DFT results

formula, space group, system, measured, theory, remark, result
Ag6Mo2O7F3Cl, P3m1, "N substituting for O (site 2 of 3), 1 in 14", -, r²SCAN+rVV10, -, theoretical largest gap near EF 1.751 eV; theoretical occupied-unoccupied gap 0.000 eV
Pb3Sn2S3Se2, Cm, "As substituting for Se (next to 6 Pb), 1 in 6", -, DFT-HSE06, "doubtful: the cells may differ in a second way, such as a distortion that only some of them made, so their differences needn't come from the stated change", theoretical largest gap near EF 0.474 eV; theoretical occupied-unoccupied gap 0.000 eV
InGaO₃ II, -, "Al substituting for Ga, 25% Al", "undoped InGaO3 (β-Ga2O3 type, C2/m): band gap 3.3 eV (approximate)", B3LYP, -, theoretical largest gap near EF 3.401 eV; theoretical occupied-unoccupied gap 3.401 eV
lead tin sulfide Pb₄Sn₃S₇, "Imm2, no. 44", "neutral Pb-site vacancy (site 3 of 4), 28-atom cell", -, r²SCAN+rVV10, -, theoretical largest gap near EF 0.319 eV; theoretical occupied-unoccupied gap 0.319 eV
Eu₃B₂O₆, "R3̄c, no. 167", -, -, PBE0, -, theoretical largest gap near EF 3.175 eV; theoretical occupied-unoccupied gap 3.175 eV; maximum site-projected spin moment 6.834 μB
InGa2AlP4, Amm2, "Si substituting for P (site 6 of 6), 1 in 16", -, TASK, -, theoretical largest gap near EF 2.039 eV; theoretical occupied-unoccupied gap 0.000 eV
Mg₂Pb₅S₅Se₂, "Cm, no. 8", "neutral S-site vacancy (site 3 of 5), 42-atom cell", -, DFT-HSE06, -, theoretical largest gap near EF 0.520 eV; theoretical occupied-unoccupied gap 0.520 eV
KClF6, R-3, "Br substituting for Cl, 1 in 4", -, DFT-HSE06, -, theoretical largest gap near EF 4.466 eV; theoretical occupied-unoccupied gap 4.466 eV
potassium tantalum arsenide K₇TaAs₄, "Pmn2₁, no. 31", -, band gap 1.8 eV, PBE0, -, theoretical largest gap near EF 2.441 eV; theoretical occupied-unoccupied gap 2.441 eV
gallium aluminum nitride GaAl₃N₄, "P2₁, no. 4", "Si substituting for Ga, 1 in 4", "Al0.75Ga0.25N (alloy, wurtzite, P63mc): band gap 5.25 eV (film, 300 K, deep-UV photoluminescence)", DFT-HSE06, -, theoretical largest gap near EF 4.931 eV; theoretical occupied-unoccupied gap 0.000 eV
lithium yttrium tungsten oxide LiYW₂O₈, "P2/c, no. 13", "neutral Li-site vacancy, 48-atom cell", -, DFT-r2SCAN, -, theoretical largest gap near EF 3.780 eV; theoretical occupied-unoccupied gap 0.000 eV
La₂Si₂O₇, "P1, no. 1", "Se substituting for O (site 1 of 14), 1 in 28", -, DD-r²SCANH, -, theoretical largest gap near EF 6.306 eV; theoretical occupied-unoccupied gap 6.306 eV
Na3BrI2, Immm, "neutral I-on-Br antisite, 30-atom cell", -, TASK, -, theoretical largest gap near EF 6.736 eV; theoretical occupied-unoccupied gap 6.736 eV
InCrS3, -, "neutral Cr-on-In antisite in a sheet, 20-atom cell", -, HISS, -, theoretical largest gap near EF 2.400 eV; theoretical occupied-unoccupied gap 2.400 eV; total spin moment per cell 15 μB; maximum site-projected spin moment 3.059 μB
PbCd3Se3Te, Pmm2, "neutral Cd vacancy (next to 2 Se and 2 Te), 32-atom cell", -, DFT-HSE06, -, theoretical largest gap near EF 1.370 eV; theoretical occupied-unoccupied gap 1.370 eV
RuCd₂C₆N₆, "P3̄1m, no. 162", -, -, evGW@r²SCAN, -, theoretical largest gap near EF 4.869 eV; theoretical occupied-unoccupied gap 4.869 eV
PbCd₃SSe₃, "Pmm2, no. 25", "neutral Se-on-Pb antisite, 32-atom cell", -, DFT-HSE06, -, theoretical largest gap near EF 1.829 eV; theoretical occupied-unoccupied gap 1.829 eV
lanthanum yttrium oxide LaYO₃, "P6/mmm, no. 191", "N substituting for O, 1 in 18", -, DFT-HSE06, -, theoretical largest gap near EF 2.597 eV; theoretical occupied-unoccupied gap 2.597 eV; total spin moment per cell 1 μB; maximum site-projected spin moment 0.771 μB
hexagonal La₂O₃, -, "Sc substituting for La, 1 in 18", "undoped La2O3 (P-3m1): band gap 6.0 eV (indirect, approximate)", DFT-HSE06, -, theoretical largest gap near EF 5.275 eV; theoretical occupied-unoccupied gap 5.275 eV
Na₈Ca₄Ge₄ICl₂₃, "P1, no. 1", -, -, DFT-HSE06, -, theoretical largest gap near EF 4.700 eV; theoretical occupied-unoccupied gap 4.700 eV
Al3P2As, P-4m2, "neutral As-on-Al antisite (site 2 of 4), 48-atom cell", -, DFT-HSE06, -, theoretical largest gap near EF 0.479 eV; theoretical occupied-unoccupied gap 0.174 eV
cadmium mercury zinc telluride CdHgZn₅Te₇, "R3m, no. 160", "neutral Hg-on-Zn antisite (site 1 of 5), 42-atom cell", -, DFT-HSE06, -, theoretical largest gap near EF 1.287 eV; theoretical occupied-unoccupied gap 1.287 eV
pyroxene-type BiGaO₃, -, -, -, DFT (LDA), -, theoretical largest gap near EF 1.870 eV; theoretical occupied-unoccupied gap 1.870 eV
rubidium lanthanum chloride Rb₃LaCl₆, "R3̄, no. 148", "neutral La-on-Rb antisite (site 2 of 2), 30-atom cell", -, DFT-HSE06, -, theoretical largest gap near EF 5.663 eV; theoretical occupied-unoccupied gap 0.862 eV